SiGe [Pmma], -1% biaxial strain in the (001) plane; HSE06@PBE; computed smallest valence-to-conduction band gap at the same k-point: 1.197 eV
gallium nitride, sheet; HSE06@PBE; computed smallest valence-to-conduction band gap at the same k-point: 3.854 eV
rhombohedral ScTaPd2Sn2 [R3m, No. 160]; DFT (PBE); computed smallest valence-to-conduction band gap at the same k-point: 1.094 eV
rhombohedral ordered Sn1.5Ge1.5N4 [R3, No. 146]; PBE0@PBE; computed smallest valence-to-conduction band gap at the same k-point: 2.062 eV
SnWO5 [I4mm], at 12 GPa; HSE06@PBE; computed smallest valence-to-conduction band gap at the same k-point: 3.852 eV
alpha-germanium telluride, +0.5% uniaxial strain parallel to [11-20]; PBE0@PBE; computed smallest valence-to-conduction band gap at the same k-point: 1.243 eV
monoclinic ordered MoS1.25Se0.75 [Pm, No. 6], under biaxial strain of -2.4% in the (001) plane; GW (G0W0 from PBE); computed smallest valence-to-conduction band gap at the same k-point: 1.368 eV
cubic ordered MgSe0.75S0.25 [P-43m, No. 215]; DFT (PBE); computed smallest valence-to-conduction band gap at the same k-point: 2.757 eV
monoclinic hafnium oxide [P21/c, No. 14], under biaxial strain of +1.5% in the (001) plane; PW91; computed smallest valence-to-conduction band gap at the same k-point: 3.953 eV [experimental value: unstrained HfO2 (monoclinic, P21/c): smallest direct gap 5.61 eV (powder, 300 K, diffuse reflectance)]
B3 aluminum phosphide, -0.8% uniaxial strain parallel to [110]; GW (G0W0 from PBE); computed smallest valence-to-conduction band gap at the same k-point: 4.110 eV [experimental value: unstrained AlP (cubic, F-43m): smallest direct gap 3.6 eV (4.2 K, at Γ point)]
HfWO5 [I4mm]; hybrid DFT (HSE06); computed smallest valence-to-conduction band gap at the same k-point: 2.986 eV
hexagonal ordered W0.5Mo0.5O2 [P-6m2, No. 187], +1% uniaxial strain parallel to [1-100]; hybrid DFT (HSE06); computed smallest valence-to-conduction band gap at the same k-point: 1.991 eV
rhombohedral AlB2N3 [R32, No. 155]; DFT (r2SCAN); computed smallest valence-to-conduction band gap at the same k-point: 1.772 eV
AsAl2BN4 [Pm], +1.5% biaxial strain in the (001) plane; PBEsol0; computed smallest valence-to-conduction band gap at the same k-point: 4.081 eV
Na4H3F [Pm-3m], +1% uniaxial strain along [110]; HSE06@PBE; computed smallest valence-to-conduction band gap at the same k-point: 5.865 eV
Rb2Se [P63/mmc], at 0.5 GPa; WC; computed smallest valence-to-conduction band gap at the same k-point: 1.506 eV
hexagonal indium nitride; PBE0; computed smallest valence-to-conduction band gap at the same k-point: 1.461 eV [experimental value: band gap 0.7 eV (photoluminescence)]
WGePbO6 [P2], at 0.5 GPa; HSE06@PBE; computed smallest valence-to-conduction band gap at the same k-point: 5.035 eV
w-aluminum nitride, -1% uniaxial strain parallel to [0001]; GLLB-SC; computed smallest valence-to-conduction band gap at the same k-point: 6.263 eV [experimental value: unstrained AlN (2H, P63mc): band gap 6.2 eV (direct)]
tetragonal Sr3Ti2HfO9 [P4/mmm, No. 123]; rSCAN; computed smallest valence-to-conduction band gap at the same k-point: 2.471 eV
trigonal Ga5AlN6 [P3m1, No. 156], -1% uniaxial strain parallel to [11-20]; PBE0@PBE; computed smallest valence-to-conduction band gap at the same k-point: 4.123 eV
Ga2SeS [R3m]; PBE+D3(BJ); computed smallest valence-to-conduction band gap at the same k-point: 1.040 eV
monoclinic ordered Hf0.5Ti0.5S2 [Pc, No. 7]; hybrid DFT (HSE06); computed smallest valence-to-conduction band gap at the same k-point: 1.496 eV
trigonal BaCd2P2 [P-3m1, No. 164]; PBE+D3(BJ); computed smallest valence-to-conduction band gap at the same k-point: 0.719 eV [experimental value: band gap 1.51 eV (extrapolated with Varshni's formula, for 0 K, by photoluminescence)]